Task: estimate the WC result for cubic Ga₄NP₃ in #215.
Answer: calculated band gap 0.0 eV

As measured, AlN (F-43m) has a smallest direct gap of 5.93 eV (film, spectroscopic ellipsometry).
Q: What does PBEsol give for zinc-blende aluminium nitride (110) (d_slab = 4.7 Å)?
A: The calculated smallest direct gap is 2.047 eV.

Q: What does MACE-MPA-0 (machine-learned potential) give for hexagonal C₂SiTi in #186?
A: The volume is 12 Å³ per atom.

Q: What does PBE+D3 give for Pb substituting for Ga (site 2 of 3) in TlGa3Ge4Te4 in P1 (1 in 6)?
A: The calculated gap between filled and empty levels is 0.000 eV.

Q: What does PBEsol give for a (100) thin film of magnesium metagermanate (MgGeO₃) (thickness: approx. 11 Å, indexing: ordered cell, substitution: Te for outermost O) (remark: doubtful)?
A: The density of states within about 0.2 eV of the Fermi level is 0.193 states/eV per atom.

Task: estimate the optB88-vdW result for monoclinic AgAl₃Cu₂ (100) in #5 (d_slab = 9.1 Å) (remark: doubtful).
Answer: density of states within about 0.2 eV of the Fermi level 0.350 states/eV per atom

Task: estimate the HSE06 result for tetragonal As₄GaIn₄P in #119.
Answer: calculated smallest direct gap 0.738 eV

Task: estimate the PBEsol result for tetragonal B₂PbV₅ in #140.
Answer: formation energy -0.3 eV per atom